Computed values

PBE predicts that lithium hexachloroniobate in R-3 has a me* of 1.74 m_e. PET-OMat-S (machine-learned potential) gives 2H-germanium (ε_biax = +1.2% in the (10-10) plane) an E(ε) − E(0) of 2.487 meV per atom and an average in-plane stress (tensile positive) of 1.385 GPa. RPBE predicts that gamma′-Fe₃NiN (6 GPa) (remark: doubtful) has a total density of states (TDOS) at EF of 1.328 states/eV per atom. PBE gives α-Ga2O3 in R-3c (on the lattice of V2O3) a calculated bandgap energy of 2.88 eV. In the lab, unstrained Ga2O3 (α, corundum, R-3c) shows a band gap of 5.1 eV. PBE predicts that ScAlAs₂ in I4₁/amd has a DOS near EF (about ±0.2 eV) of 0.193 states/eV per atom and a ΔE relative to P4/mmm of 19.25 meV per atom. r²SCAN predicts that ordered Cd₀.₅Zn₀.₅S₀.₅Se₀.₅ in P3m1 (4 GPa) has a cell length a of 3.954 angstrom, a lattice parameter c of 6.690 angstrom, a ρ_calc of 5.294 g cm⁻³ and a mean NN distance of 2.408 angstrom. PBE+D3(BJ) predicts that As₂Te₂O in R3m has an enthalpy of formation of -0.11 eV/atom. PBEsol gives an ultrathin sheet of WSSe (biaxial strain ε∥ = -1.5%) an E(ε) − E(0) of 7.666 meV per atom and an average in-plane stress σ2D (+ tensile, − compressive) of -2.700 N/m. r²SCAN predicts that Ge₄ScBi₃Te₁₀ in Pm ((001)-plane biaxial strain: +1.5%, cell clamped out of plane) (remark: doubtful) has an E(ε) − E(0) of 4.110 meV per atom. LDA gives gallium(III) arsenide (ε_biax = +1% in the (001) plane) an E(ε) − E(0) of 1.628 meV per atom and an average in-plane stress (tensile positive) of 1.167 GPa. SevenNet-l3i5 (machine-learned potential) gives Cs4TlF5 in C2/m a bulk modulus B of 21 GPa. r²SCAN predicts that ordered PbZnSe₀.₅Te₁.₅ in Pmmm has an average volume per atom of 28.3 Å3/atom. PBEsol predicts that Co5Ge2Si3 in P4/mmm (at 8 GPa) has a cell length a of 2.718 angstrom, a lattice parameter c of 14.42 angstrom, a ρ_calc of 8.168 g cm⁻³, a mean NN distance of 2.373 angstrom, a smallest first-neighbour distance of cobalt of 2.323 angstrom and a d_max from Co to its first coordination shell of 2.718 angstrom. Stillinger-Weber (force field) predicts that zinc(II) sulfide in P6₃mc (ε_biax = +4.5% in the (0001) plane) has an average volume per atom of 20.6 Å3/atom. When unstrained ZnS (16-layer polytype, P63mc) is measured, the volume is 19.78 Å³/atom (diffraction). GFN1-xTB (tight binding) predicts that W2SSe3 in P3m1 (-0.5% uniaxial strain along [1-100]) has a calculated lowest direct bandgap of 1.699 eV. PBEsol predicts that ordered AlAs₀.₈Sb₀.₂ in R3m (+1.6% [0001] uniaxial strain, lateral dimensions fixed) has a mean NN distance of 2.498 angstrom, a smallest first-neighbour distance of arsenic of 2.482 angstrom and a d_max from As to its first coordination shell of 2.496 angstrom.